Computed values

- Au3SnSb2 [I4/mmm]: DFT-PBEsol DOS within ~0.4 eV of E<sub>F</sub> 0.434 states/eV per atom
- Ag3Cu4 [R3], Li substituting for Cu (site 1 of 2), 25% Li: DFT-r2SCAN DOS within ~0.4 eV of E<sub>F</sub> 0.264 states/eV per atom
- trigonal Zr<sub>3</sub>IrRhAuZn<sub>3</sub> [P3, #143], neutral vacant Zn site (VZn), 27-atom cell: DFT-PBEsol DOS within ~0.4 eV of E<sub>F</sub> 0.603 states/eV per atom
- monoclinic Ba<sub>7</sub>LaBi<sub>2</sub>Se<sub>4</sub> [Pm, #6], close pair: DFT-r2SCAN DOS within ~0.4 eV of E<sub>F</sub> 0.675 states/eV per atom, energy change ΔE on forming the pair from isolated defects -0.164 eV
- C15b YbCu<sub>4</sub>In: DFT-HSE06 DOS within ~0.4 eV of E<sub>F</sub> 0.353 states/eV per atom
- Mn2Co4PdPtNi8 [I-42m]: DFT-PBEsol DOS within ~0.4 eV of E<sub>F</sub> 1.425 states/eV per atom, spin polarization near E<sub>F</sub> -26.84 %, max. atomic spin moment m<sub>s</sub> 2.911 Bohr magnetons, MnCo<sub>2</sub>PdNi<sub>4</sub>–MnCo<sub>2</sub>PtNi<sub>4</sub> mixing energy (P-4m2 endmembers as reference) -1.692 meV/atom
- tetragonal Zr<sub>2</sub>Si [I4/mcm, #140], Al at the Zr position (AlZr), 1 in 16: DFT-HSE06 DOS within ~0.4 eV of E<sub>F</sub> 0.439 states/eV per atom
- hexagonal Sc<sub>5</sub>As<sub>3</sub> [P6<sub>3</sub>/mcm, #193], neutral vacant Sc site (VSc) (15-fold site), 48-atom cell: HISS DOS within ~0.4 eV of E<sub>F</sub> 0.535 states/eV per atom
- rhombohedral Ba<sub>3</sub>Ti<sub>4</sub>O<sub>9</sub> [R-3m, #166], Cs at the Ba position (CsBa) (12-fold site), 1 in 6: optB88-vdW DOS within ~0.4 eV of E<sub>F</sub> 0.413 states/eV per atom, spin polarization near E<sub>F</sub> 29.47 %, total magnetization of the cell 6.431 Bohr magnetons, max. atomic spin moment m<sub>s</sub> 0.704 Bohr magnetons
- trigonal HfZr<sub>3</sub>Zn<sub>8</sub> [P3m1, #156], neutral vacant Zr site (VZr) (next to 1 Hf, 12 Zn and 3 Zr), 36-atom cell: HISS DOS within ~0.4 eV of E<sub>F</sub> 0.647 states/eV per atom
- monoclinic HfTiWGe<sub>6</sub> [P2, #3], neutral vacant Hf site (VHf), 36-atom cell: DFT-r2SCAN DOS within ~0.4 eV of E<sub>F</sub> 0.344 states/eV per atom
- trigonal Mg<sub>3</sub>Y<sub>3</sub>Pt<sub>2</sub>Cu [P31m, #157]: HSE12 DOS within ~0.4 eV of E<sub>F</sub> 0.539 states/eV per atom
- trigonal Zr<sub>3</sub>S<sub>4</sub>Te<sub>2</sub> [P3m1, #156], neutral vacant Zr site (VZr) (site 2 of 3), 36-atom cell: DFT-r2SCAN (remark: doubtful: the cell, or its vacuum, may be too small for this result) DOS within ~0.4 eV of E<sub>F</sub> 0.196 states/eV per atom
- Pb2FeTaO6 [Amm2]: DFT-PBEsol (remark: not the ground state; doubtful: the moment doesn't fit the electron count, so bands are partly filled on this k-mesh) DOS within ~0.4 eV of E<sub>F</sub> 0.257 states/eV per atom, spin polarization near E<sub>F</sub> -45.88 %, max. atomic spin moment m<sub>s</sub> 3.229 Bohr magnetons [measured: Pb2FeTaO6 (alloy, R3m): ordered moment 3.08 μB (for Fe, 10 K, neutron powder diffraction)]
- Au3Cu [Pm-3m], Mn substituting for Cu, 12.5% Mn: r2SCAN+rVV10 DOS within ~0.4 eV of E<sub>F</sub> 0.300 states/eV per atom, spin polarization near E<sub>F</sub> -4.55 %, total magnetization of the cell 4.794 Bohr magnetons, max. atomic spin moment m<sub>s</sub> 4.436 Bohr magnetons
- orthorhombic Sr<sub>2</sub>Ag<sub>3</sub>InBi<sub>4</sub> [C222, #21]: DFT-PBEsol DOS within ~0.4 eV of E<sub>F</sub> 0.307 states/eV per atom
- orthorhombic RuPt<sub>4</sub>NiGe<sub>4</sub> [Amm2, #38], neutral vacant Pt site (VPt) (site 2 of 2), 30-atom cell: HISS DOS within ~0.4 eV of E<sub>F</sub> 0.328 states/eV per atom
- tetragonal BaPdGa<sub>6</sub> [P4/mmm, #123], neutral Pd-on-Ga antisite defect (PdGa) (next to 3 Ga and 2 Pd), 32-atom cell: DFT-PBEsol DOS within ~0.4 eV of E<sub>F</sub> 0.359 states/eV per atom
- hexagonal HfFePd<sub>6</sub> [P6<sub>3</sub>/mmc, #194], Au at the Pd position (AuPd) (site 2 of 2), 1 in 24: DFT (LDA) DOS within ~0.4 eV of E<sub>F</sub> 0.653 states/eV per atom, spin polarization near E<sub>F</sub> -34.10 %, total magnetization of the cell 15.92 Bohr magnetons, max. atomic spin moment m<sub>s</sub> 3.214 Bohr magnetons
- Ti4AuZnC2 [P-6m2], N substituting for C, 1 in 8: DFT-PBEsol DOS within ~0.4 eV of E<sub>F</sub> 0.690 states/eV per atom
- triclinic Hf<sub>3</sub>Ta<sub>3</sub>NbC<sub>7</sub> [P1, #1], neutral Nb-on-Hf antisite defect (NbHf) (site 1 of 3), 28-atom cell: DFT-HSE06 DOS within ~0.4 eV of E<sub>F</sub> 0.237 states/eV per atom
- orthorhombic La<sub>2</sub>Rh<sub>3</sub>AuSb<sub>4</sub> [C222, #21]: DFT-r2SCAN DOS within ~0.4 eV of E<sub>F</sub> 0.460 states/eV per atom
- HfZrPd2Cu2Al2 [P-4m2], Ga substituting for Al (site 1 of 2), 1 in 8: SOGGA11 DOS within ~0.4 eV of E<sub>F</sub> 0.411 states/eV per atom
- tetragonal Sc<sub>2</sub>AuAg<sub>3</sub> [P4mm, #99], Pb at the Ag position (PbAg) (next to 5 Ag and 5 Sc), 1 in 12: DFT-r2SCAN DOS within ~0.4 eV of E<sub>F</sub> 0.294 states/eV per atom
- monoclinic WTi<sub>8</sub>CrC<sub>10</sub> [C2/m, #12], neutral vacant Ti site (VTi) (site 2 of 4), 40-atom cell: optB88-vdW DOS within ~0.4 eV of E<sub>F</sub> 0.343 states/eV per atom, spin polarization near E<sub>F</sub> 10.26 %, total magnetization of the cell 2.881 Bohr magnetons, max. atomic spin moment m<sub>s</sub> 1.604 Bohr magnetons
- NiAs-type PtSn [P63/mmc], Si substituting for Pt, 1 in 16: DFT-HSE06 DOS within ~0.4 eV of E<sub>F</sub> 0.337 states/eV per atom
- tetragonal TiCoNi<sub>6</sub> [P4/mmm, #123], Cu at the Ni position (CuNi) (site 2 of 2), 1 in 24: DFT-r2SCAN DOS within ~0.4 eV of E<sub>F</sub> 0.795 states/eV per atom, spin polarization near E<sub>F</sub> -65.37 %, total magnetization of the cell 15.64 Bohr magnetons, max. atomic spin moment m<sub>s</sub> 2.156 Bohr magnetons
- tetragonal Y<sub>4</sub>ZnAl<sub>3</sub> [P4/mmm, #123]: DFT-HSE06 DOS within ~0.4 eV of E<sub>F</sub> 0.361 states/eV per atom, modulus of rigidity (Hill average) 38.66 GPa, E<sub>Hill</sub> 96.93 GPa, elastic stiffness coefficient c<sub>11</sub> 92.88 GPa, elastic stiffness coefficient c<sub>12</sub> 46.62 GPa, elastic stiffness coefficient c<sub>13</sub> 58.04 GPa
- monoclinic Sc<sub>5</sub>SiTe<sub>5</sub> [C2/m, #12]: DFT-HSE06 DOS within ~0.4 eV of E<sub>F</sub> 0.247 states/eV per atom
- rhombohedral Ga<sub>3</sub>Al<sub>2</sub>P<sub>3</sub>Sb<sub>2</sub> [R3m, #160], S at the Sb position (SSb) (next to 4 Ga), 1 in 8: DFT (LDA) DOS within ~0.4 eV of E<sub>F</sub> 0.156 states/eV per atom
- Hf2Nb2VC5 [R3m]: DFT-PBEsol DOS within ~0.4 eV of E<sub>F</sub> 0.341 states/eV per atom
- RhPtAg [P4/nmm], Ni substituting for Pt, 12.5% Ni: WC DOS within ~0.4 eV of E<sub>F</sub> 1.003 states/eV per atom